At the GGA-PBEsol level, hexagonal diamond tin (#194) shows a mean nearest-neighbour distance of 2.819 Å, a lattice parameter a of 4.599 Å, a lattice parameter c of 7.558 Å and an avg. NN distance at the Sn site (4 neighbors) of 2.822 Å.
At the revPBE level, HfZrTiN3 (P3m1) (+3% biaxial strain in the (0001) plane, other dimensions held) (remark: doubtful: the k-mesh, or the interpolation on it, may be too coarse) shows a mean density of states in a window of roughly ±0.2 eV centred on E_F of 0.373 states/eV per atom.
At the rVV10 level, Sn3N4 (I-43d) (remark: doubtful: the gap is so narrow that the bands may be inverted) shows a m_e* of 0.09 m_e.
At the GGA-PBE level, BiNa3Se3 (#198) (at a pressure of 0.5 GPa) shows an average volume per atom of 26 Å³/atom.
In experiments on NiHf (phase not stated), the melting point is 1530 °C, or 1803 K (congruent). At the r²SCAN level, B33 NiHf shows a mean density of states in a window of roughly ±0.2 eV centred on E_F of 0.572 states/eV per atom, an average Fermi velocity of 3.688 10⁵ m/s and a melting temperature T_m of 1706 K.
At the SevenNet-l3i5 (machine-learned potential) level, Pb2Sb2Te5 (#8) shows an average volume per atom of 36 Å³/atom.
At the PET-OMat-S+D3(BJ) (machine-learned potential) level, Au6Cs4S5 (#157) (-0.5% uniaxial strain parallel to [11-20]) shows an elastic strain energy of 0.003 meV/atom and an applied uniaxial stress (σ > 0 for tension) of -0.048 GPa.
Experiment gives SbFeO2F2 (C2/c) at ambient pressure a volume of 13.15 Å³/atom (293 K, diffraction). At the PET-OMat-S (machine-learned potential) level, SbFeO2F2 (#15) (at a pressure of 8 GPa) shows an average volume per atom of 12 Å³/atom.
According to MACE-MPA-0 (machine-learned potential), As8Se9 (#166) (remark: doubtful: it includes the strain energy of another functional's geometry) has an E_f of -0.1 eV per atom.
At the GGA-PBEsol level, Hf2Pb3S7 (#139) shows a m_e* of 0.27 m_e.
At the HSE06@PBE level, HgCdPCl (#25) shows a calculated minimum vertical band gap of 1.898 eV.
According to r2SCAN+rVV10, Sn2GePb2 (#44) has an E_f of 0.2 eV per atom.
Measurements on Ba2Ge (Pnma) find a = 8.38, b = 5.48, c = 10.04 Å (diffraction, on the paper's own axes). According to GGA-PBE, Ba2Ge (Pnma) has a theoretical density of 4.807 g/cm3, a mean nearest-neighbour distance of 3.370 Å, a lattice parameter a of 8.566 Å, a unit-cell parameter b of 5.473 Å, a lattice parameter c of 10.24 Å and an avg. NN distance at the Ge site (9 neighbors) of 3.617 Å.
At the GGA-PBEsol level, zinc tin nitride (#26) shows a configurational energy (Pna21 ordering taken as zero) of 0.400 meV/atom.
At the GW (G0W0@PBE) level, SnSiO4 (C2) (+2.4% biaxial strain in the (010) plane) shows a calculated minimum vertical band gap of 4.722 eV.
According to GGA-PBEsol, ordered Mg0.5Zn0.5Sn0.5Ge0.5O3 (#146) has an E_f of -1.9 eV per atom.
At the HSE06@PBE level, Al2AsSb (F-43m) (-1% biaxial strain in the (001) plane) shows a calculated band gap of 1.1 eV.
According to GGA-PBE, ordered MgZr0.5Ti0.5O3 (#123) has an E_f of -2.5 eV per atom.
At the r²SCAN level, ZrTi2Mo3N6 (P3m1) shows a mean density of states in a window of roughly ±0.4 eV centred on E_F of 0.494 states/eV per atom.
According to GGA-PBE, Pd2CoSb (#164) has an average volume per atom of 17 Å³/atom.
According to PBEsol+U, BaCaTi2O6 (P4mm) (remark: doubtful) has a hole eff. mass (directional harmonic avg.) of 1.373 m_e.
When unstrained PbO (P4/nmm) is measured, the volume is 19.83 Å³/atom (295 K, diffraction). According to rev-vdW-DF2, alpha-lead monoxide ((001) biaxial strain, ε = +1.5%) has an average volume per atom of 21 Å³/atom.
According to GGA-PBE, a nanosheet of Bi2SeS2 has an EA of 3.8 eV.
At the PBE+D3(BJ) level, CuPt-ordered In0.5Ga0.5Sb (#160) ((0001) biaxial strain, ε = -1.6%) (remark: without LO-TO splitting) shows a highest optical phonon frequency at Γ of 224 cm^-1.
Experiment gives Te (P3121) a volume of 33.99 Å³/atom (diffraction). According to PBEsol+D3, trigonal Te (P3121) has an average volume per atom of 32 Å³/atom.
At the DFT-LDA level, ZrSrN2 (#166) ((0001) biaxial strain, ε = -2.4%) shows an elastic strain energy of 21.41 meV/atom and an average in-plane stress (tensile positive) of -10.26 GPa.
At the GGA-PBE level, SiWO5 (#107) shows an average volume per atom of 15 Å³/atom.
According to WC, a nanosheet of PtZrS2Se2 (uniaxially strained by +1.5% along a shortest lattice vector) has a calculated band gap of 0.6 eV.
At the r²SCAN level, TiC3O8 (#5) shows an E_f of -1.5 eV per atom.
As measured, unstrained CaF2 (Fm-3m) has a band gap of 12.1 eV. According to TASK, calcium fluoride (#225) (+1% strain along [001], no Poisson relaxation) has a calculated band gap of 10.2 eV.
According to GGA-PBEsol, ordered ScIn0.5Ga0.5O3 (#8) ((001) biaxial strain, ε = -1.2%) has a hole eff. mass (directional harmonic avg.) of 2.150 m_e, an elastic strain energy of 2.703 meV/atom and an average in-plane stress (tensile positive) of -2.824 GPa.
At the rev-vdW-DF2 level, boron arsenide (#42) (remark: doubtful) shows a unit-cell parameter b of 7.574 Å.